DFT results

| Formula | Space group | Case | Method | Remark | Theoretical E$_{gap}$ [eV] | experiment |
|---|---|---|---|---|---|---|
| tetragonal CuNa$_{2}$PS$_{4}$ | I-42m | - | HSE06 | - | 2.70 | - |
| monoclinic PtPdBa$_{2}$Te$_{2}$ | Pc | - | mBEEF | doubtful: the gap is so narrow that the bands may be crossed or inverted | 0.10 | - |
| trigonal GaAgS$_{2}$ | P3m1 | - | HSE06 | - | 1.80 | GaAgS2 (I-42d): band gap 2.64 eV (optical absorption edge) |
| Na2HgBr2I2 | P1 | - | HSE06 | - | 3.45 | - |
| orthorhombic VTaNb | Imma | under +3% shear between [100] and [001] | r2SCAN | - | 0.00 | - |
| Mg4Mn4Si3Ge | I4mm | +0.5% uniaxial strain along [110] | HISS | not the ground state | 0.00 | - |
| KNaTiF6 | P312 | +1% biaxial strain in the (10-10) plane | r²SCAN+D3(BJ) | - | 5.62 | - |
| trigonal Y$_{2}$LaNO$_{2}$ | P-3m1 | keeping the LaSc$_{2}$NO$_{2}$ lattice | BEEF-vdW | - | 0.00 | - |
| orthorhombic AgSi$_{2}$P$_{3}$ | Imm2 | - | r2SCAN | - | 0.00 | - |
| monoclinic ZnMgSi$_{2}$Sb$_{2}$P$_{2}$ | C2 | - | r2SCAN | - | 0.73 | - |
| rhombohedral Sr$_{3}$SeO$_{6}$ | R-3 | keeping the Ba$_{3}$SeO$_{6}$ lattice | HSE06 | - | 3.64 | - |
| CsCu2BiCl6 | R-3 | at 1.5 GPa | HSE06 | - | 3.61 | - |
| orthorhombic Zn$_{4}$SSe$_{2}$Te | Amm2 | - | r2SCAN | - | 1.12 | - |
| tetragonal PbAg$_{2}$SiTe$_{4}$ | I-42m | - | TM | - | 0.39 | - |
| monoclinic AlKSeS | C2 | - | PBE0 | - | 4.66 | - |
| Ag3TaSe4 | P-43m | - | HSE06 | - | 2.52 | - |
| La3N2Se | C2/m | - | PBEsol | - | 0.00 | - |
| cubic IrMoV$_{2}$ | Fm-3m | - | r²SCAN+SOC | - | 0.00 | - |
| trigonal WMoLiCs$_{3}$O$_{8}$ | P3m1 | - | AM05 | - | 4.41 | - |
| CdPbF6 | R-3 | +1.5% biaxial strain in the (0001) plane | LAK | - | 3.12 | - |
| rhombohedral ordered Sn$_{0.25}$Ge$_{0.75}$ | R3m | (0001) in-plane biaxial strain of +1.5% | HSE06 | - | 0.00 | - |
| tetragonal B$_{5}$N$_{4}$As | I-4 | keeping the B$_{5}$N$_{4}$P lattice | HSE06 | - | 4.21 | - |
| monoclinic SiSe$_{2}$ | C2/c | - | r²SCAN+D4 | - | 2.06 | SiSe2 (phase not stated): band gap 2.4 eV |
| rhombohedral In$_{5}$N$_{2}$As$_{2}$Sb | R3m | - | optB86b-vdW | - | 0.00 | - |